Computed values

When tetragonal Nb5Ge3 (geometry optimized with r2SCAN) is calculated with RPA, the formation energy per atom is -0.56 eV per atom.

We ran MS2 on CoPt3 (Pm-3m) and found that its polycrystalline shear modulus G is 108 GPa, its Young's modulus of a randomly oriented polycrystal is 286 GPa, its Poisson coefficient ν in the isotropic approximation is 0.318, its second-order elastic constant C11 is 368 GPa, its second-order elastic constant C12 is 209 GPa and its second-order elastic constant C13 is 209 GPa. Experimentally, CoPt3 (Pm-3m) has a C11 of 297 GPa (L12 ordered (Cu3Au type), single crystal, 300 K, inelastic neutron scattering).

We ran revPBE+D3 on CsSmGeSe4 (P212121) and found that its formation energy per atom is -1.16 eV per atom.

We ran HSE06 on shcherbinaite (vanadium pentoxide) (using the r2SCAN-rVV10 relaxed structure) and found that its theoretical band gap is 3.26 eV. In experiments on it, the band gap is 2.3 eV.

We ran HSE06+D3 on LiF (lithium fluoride) (Fm-3m, no. 225) and found that its highest Γ phonon frequency (with NAC) is 682 cm-1 and its ωLO(Γ) is 682 cm-1. Experiment gives LiF (Fm-3m) a zone-centre LO phonon of 659 cm⁻¹ (NaCl type).

We ran BEEF-vdW on D022 titanium trialuminide (I4/mmm, no. 139) and found that its cell volume per atom is 15.8 Å^3/atom.

We ran PBE on defect chalcopyrite mercury thiogallate and found that its formation energy per atom is -0.55 eV per atom.

When Rh2FeSn (I4/mmm) is calculated with PBEsol, the cell volume per atom is 14.6 Å^3/atom.